- Y2WO6 [P2_12_12_1]: HSE06 calculated bandgap 4.98 eV
- Zn3SeS2 [Cc]: r2SCAN ΔHf -0.93 eV per atom
- TmOCl [R-3m]: r2SCAN+D4 energy cost of exfoliation per unit area (ΔE_exf) 10.2 meV Å⁻²
- Rb3MgTiBr9 [P6_3]: r2SCAN with independent particles and HSE06's gap, where absorption reaches 1 per μm (remark: by direct transitions alone, 0.12 eV above the indirect gap) E(α = 1 μm⁻¹) 2.93 eV
- Cs2Sc(HPO3)2F [P-3m1]: r2SCAN volume 17.4 Å3/atom
- LaWB4 [Pbam]: r2SCAN crystallographic density Dx 8.74 g/cc, energy relative to the most stable decomposition products 34 meV per atom, energy of cohesion 6.60 eV per atom
- coesite (SiO2): r2SCAN volume 11.5 Å3/atom; vs experimental value: volume 11.45 Å³/atom (diffraction)
- Li12Ca2La2Te3 [P4/nmm]: PBEsol volume 25.3 Å3/atom
- Ba4ZrO6 [R-3c]: an independent-particle absorption spectrum (r2SCAN, shifted to HSE06's gap) calculated absorption onset relative to the band gap 0.21 eV, birefringence at 589 nm 0.036, real part of the complex refractive index at 589 nm 2.01
- SrAs2O6 [P-31m]: HSE06 Nv*K* (electrons, HSE06) 1, me* (HSE06, lightest direction) 0.42 m_0, me* (HSE06, heaviest direction) 0.61 m_0, smallest HSE06 direct gap between the first and second conduction bands near the band edge 1.85 eV, assured Fermi surface complexity factor for electrons from HSE06 1, assured conduction-band density of states effective mass at the HSE06 level 0.46 m_0
- AlVO4 [I4_1md]: r2SCAN volume 9.3 Å3/atom
- LaZnPO [R-3m], temperature: 300: HSE06 c-axis lattice thermal conductivity at 300 K from the Boltzmann transport equation with HSE06 5.85 W m⁻¹ K⁻¹
- Os2Al3 [I4/mmm]: r2SCAN compression modulus 220 GPa
- CaIn2SbAs(01-13) slab [P-3m1]: r2SCAN+rVV10 E_surf 0.72 J/m2
- SiSe [C2/m]: r2SCANh calculated Eg^dir 0.71 eV, crystallographic density Dx 3.23 g/cc, energy relative to the most stable decomposition products 96 meV per atom
- triclinic WO3 [P-1]: r2SCAN, of the electrons alone, at long wavelengths optical anisotropy Δn 0.281, index of refraction (n) 2.302; vs experimental value: WO3 (P21/c): size of the birefringence 0.42 (single crystal, 298 K, maximum birefringence, modified Chaulnes method), refractive index 2.5 (single crystal, 298 K, mean of principal indices, modified Chaulnes method)
- alpha-GeS: HSE06 with spin-orbit coupling where it matters, over all directions electron effective mass 0.22 m_0
- LiMg2GeO3N [Pmn2_1]: a calculation of effective masses (r2SCAN on HSE06's structure, without spin-orbit coupling) abs(Ec↑ − Ec↓) 0.00 eV, vertical energy gap from the conduction band edge to the next band up 3.12 eV, minimum VB1–VB2 splitting over states near the VBM 0.00 eV, minimum eigenvalue of the hole effective-mass tensor 4.38 m_0, largest principal effective mass of holes 16.34 m_0, energy separation between the VBM and the opposite-spin valence band edge 0.00 eV
- IrAsS [Pca21]: r2SCAN+rVV10 calculated bandgap 1.63 eV
- Y4BS3(100) slab [I4/mmm]: PBEsol electron work function 2.96 eV
- Na4HgP2 [R-3m]: HSE06+D3 ΔHf -0.42 eV per atom
- MgNbB4 [Immm]: r2SCAN G 211 GPa, elastic modulus (E) 482 GPa
- ZnIn2NF5 [Pmn2_1]: r2SCAN+rVV10 G 28 GPa, elastic modulus (E) 74 GPa
- WMo2Se2S4(11-20) slab [P3m1]: r2SCAN+rVV10 E_surf 1.98 J/m2
- L11 CoPt, compare: mixture: PBEsol volume V from the PBE functional revised for solids (PBEsol) 13.07 Å3/atom, E_f (PBEsol) -0.013 eV per atom, maximum local magnetic moment (PBEsol) 1.89 μ_B; vs experimental value: CoPt (P4/mmm): volume 13.34 Å³/atom (diffraction), formation enthalpy -25 kJ/mol (thermochemical compilation)
- ordered BaMg1.5Cd0.5As2 [P-4m2], carriers: both: HSE06 with spin-orbit coupling where it matters, averaged at 300 K, over all directions avg. mh* at the HSE06 level 0.60 m_0
- K2MnV2O7 [C2/c]: r2SCAN+rVV10 (remark: without scattering by spins) a-axis lattice thermal conductivity at 300 K (r2SCAN, phonon BTE) 1.37 W m⁻¹ K⁻¹, b-axis lattice thermal conductivity at 300 K from the Boltzmann transport equation with r2SCAN 1.16 W m⁻¹ K⁻¹, κL along c at 300 K (r2SCAN-BTE) 1.39 W m⁻¹ K⁻¹, lattice contribution to the thermal conductivity at 300 K (directional average, single isotope per element, r2SCAN + BTE) 1.28 W m⁻¹ K⁻¹, largest eigenvalue of κ_lat (r2SCAN, phonon BTE, T = 300 K) 1.49 W m⁻¹ K⁻¹
- GaS [R-3m]: HSE06+D3 volume 20.9 Å3/atom; vs experimental value: GaS (P63/mmc): volume 21.57 Å³/atom (diffraction)
- Y2TeS2 [Immm]: HSE06 calculated bandgap 2.57 eV
- TlPbCuSiO4 [P2_1/c], temperature: 300: HSE06 c-axis lattice thermal conductivity at 300 K from the Boltzmann transport equation with HSE06 0.34 W m⁻¹ K⁻¹
- ZnBe4Te5 [P3m1], temperature: 300: r2SCAN κL along c at 300 K (r2SCAN-BTE) 13.96 W m⁻¹ K⁻¹, r2SCAN gain in phonon thermal conductivity at 300 K with all elements monoisotopic 23.3 %
- Li15Cu9Ti8Ge4O36 [P-1]: r2SCAN+U high-frequency relative permittivity 4.90, lowest zone-centre optical mode frequency 64 cm-1, top of the phonon spectrum at Γ with the LO–TO correction applied 789 cm-1, birefringence in the static limit 1.54, lowest polar phonon frequency 109 cm-1